First-principles data

Task: estimate the HSE06+D3 result for lillianite Pb3Bi2S6.
Answer: average volume per atom 24.8 A^3/atom
In the lab, Pb3Bi2S6 (Cmcm) shows a volume of 25.89 Å³/atom (diffraction).

Task: estimate the r²SCAN result for Rb2CuCl4 [Cmce].
Answer: average volume per atom 28.6 A^3/atom
When it is measured, the volume is 28.70 Å³/atom (diffraction).

Q: What does PBE+D3 give for rock-salt cobaltous oxide (remark: D3 may have made this false; the mean of the levels into which its lower symmetry splits it; the same as its TO mode, since it is a metal in this method)?
A: The long-wavelength LO phonon frequency ωLO is 306 cm-1.
As measured, it has a zone-centre LO phonon of 520 cm⁻¹ (rock-salt, neutron scattering).

Q: What does G0W0@r2SCAN, plus r2SCAN's shift by spin-orbit coupling give for orthorhombic dicalcium germanide (r²SCAN-relaxed geometry)?
A: The calculated bandgap energy is 0.95 eV.

Q: What does vdW-DF3-opt2 give for Cs2Ag2TiS4 [No. 132]?
A: The cell length a is 5.984 Å and the length of lattice vector c is 13.566 Å.
As measured, it has a = 6.024, c = 13.566 Å (153 K, X-ray diffraction).

Q: What does r2SCAN+rVV10 give for palmierite-type tristrontium phosphate?
A: The cell length a is 5.362 Å and the length of lattice vector c is 19.746 Å.
In experiments on Sr3(PO4)2 (R-3m), a = 5.389, c = 19.79 Å (rhombohedral, hexagonal axes).

Task: estimate the r²SCAN result for beta-cadmium diphosphide [No. 96].
Answer: total (electronic + ionic) dielectric constant 10.7

Task: estimate the revPBE+D3 result for rock-salt niobium(IV) carbide.
Answer: shear modulus (isotropic average) 225 GPa, Young's modulus of a randomly oriented polycrystal 548 GPa, orientation-averaged Poisson's ratio 0.218, elastic stiffness coefficient c11 749 GPa, elastic stiffness coefficient c12 111 GPa and elastic stiffness coefficient c13 111 GPa
Experimentally, it has a shear modulus of 182 GPa, a Young's modulus of 580 GPa, a Poisson's ratio of 0.22 (298 K), a C11 of 620 GPa (rock salt, single crystal) and a C12 of 200 GPa (rock salt, single crystal).

Q: What does r2SCANh give for forsterite (Mg2SiO4) [Pnma]?
A: The calculated direct band gap is 6.62 eV.
As measured, it has a band gap of 8.7 eV (forsterite, 300 K, normal-incidence specular reflectance).

Task: estimate the r²SCAN result for B2 cobalt monoaluminide.
Answer: elastic stiffness coefficient c33 323 GPa, elastic stiffness coefficient c44 159 GPa and elastic stiffness coefficient c66 159 GPa

Task: estimate the HSE06+D3 result for monoclinic chromic chloride (remark: D3 may have made this false).
Answer: calculated direct band gap 3.95 eV
When it is measured, the optical gap is 3.1 eV (monoclinic layered, optical transmission).

Task: estimate the r2SCANh result for rock-salt europium monosulfide (remark: the same as its TO mode, since it is a metal in this method).
Answer: long-wavelength LO phonon frequency ωLO 179 cm-1
As measured, it has a zone-centre LO phonon of 266.5 cm⁻¹ (cubic, IR measurement).

Q: What does HSE give for rutile tin(IV) oxide [No. 136] (remark: the highest of several in any direction)?
A: The long-wavelength LO phonon frequency ωLO is 754 cm-1.

Q: What does GGA-PBEsol give for NaBaP3O9 [No. 19]?
A: The average volume per atom is 14.1 A^3/atom.
When it is measured, the volume is 14.02 Å³/atom (diffraction).

Q: What does r2SCANh give for KAl3(SO4)2(OH)6 [R-3m]?
A: The average volume per atom is 9.3 A^3/atom.
As measured, it has a volume of 9.32 Å³/atom (diffraction).

Q: What does revPBE give for full-Heusler Ru2MnGe?
A: The average volume per atom is 13.7 A^3/atom.